DFT results

## Fr2MgH4 in No. 139
WC results
calculated energy band gap: 2.56 eV

## LaRu2SiAs in No. 107, +1% biaxial strain in the (001) plane, other dimensions held
HSE results
calculated energy band gap: 0.00 eV

## WGe2 (tungsten digermanide) in No. 139, +1.5% uniaxial strain along [100], other dimensions held
GGA-PBEsol results
calculated energy band gap: 0.00 eV

## NbHf2SiC4 in No. 156
WC results
calculated energy band gap: 0.00 eV

## Nb2InC in R-3m
HSE results
calculated energy band gap: 0.00 eV
experimental value: Nb2InC (P63/mmc): band gap = 0 eV (a metal, no gap)

## PbTiO3 (lead titanate) in No. 12
HSE results
calculated energy band gap: 3.66 eV

## Pb3GeO6 in No. 148
GGA-PBEsol results
calculated energy band gap: 0.47 eV

## CaCu2O4 in No. 53
HSE results
calculated energy band gap: 2.43 eV

## CaHOI in No. 186, at 1.5 GPa
r²SCANh results
calculated energy band gap: 4.60 eV

## Ca2MgSe3 in No. 164, on the lattice of Ca2MgS3
GLLB-SC results
calculated energy band gap: 3.56 eV

## In2B4P3Sb3 in No. 156
TPSS results
calculated energy band gap: 0.00 eV

## Bi2ScAlO6 in No. 146, +0.75% biaxial strain in the (0001) plane
N12-SX results
calculated energy band gap: 4.34 eV

## Ta3W4Ti in Pmm2
HSEsol results
calculated energy band gap: 0.00 eV

## HfS2 in R-3m, +1% uniaxial strain along [0001], other dimensions held
r²SCAN+D3(BJ) results
calculated energy band gap: 1.34 eV
experimental value: unstrained HfS2 (phase not stated): band gap = 1.96 eV (single crystal, 298 K, indirect, E perpendicular to c, optical transmission)

## CaAg3Ga2 in No. 65
HSE results
calculated energy band gap: 0.00 eV

## GaSb (gallium antimonide) in No. 136
GW (G0W0@HSE06) results
calculated energy band gap: 0.75 eV
experimental value: GaSb (zincblende, F-43m): band gap = 0.81 eV (4 K)

## PbCd3TeSSe2 in No. 8
evGW0@PBEsol results
calculated energy band gap: 2.08 eV

## K2CdBr4 in No. 12
DFT-LDA results
calculated energy band gap: 2.50 eV

## Na2PtSe2 in No. 36, -1.2% uniaxial strain along [010]
MN12-SX results
calculated energy band gap: 1.93 eV

## Ta2RhCo in No. 123
HSE results
calculated energy band gap: 0.00 eV

## Ti3AlC in Pm-3m
rSCAN results
calculated energy band gap: 0.00 eV

## MnRuZn4 in No. 123
WC results
calculated energy band gap: 0.00 eV

## Ag2CO3 in P21/m, at 5 GPa
r²SCAN results
calculated energy band gap: 0.89 eV
experimental value: Ag2CO3 (monoclinic, P21/m) at ambient pressure: band gap = 2.5 eV

## Nb4Se7S in No. 160
r²SCAN+D3(BJ) results
calculated energy band gap: 0.00 eV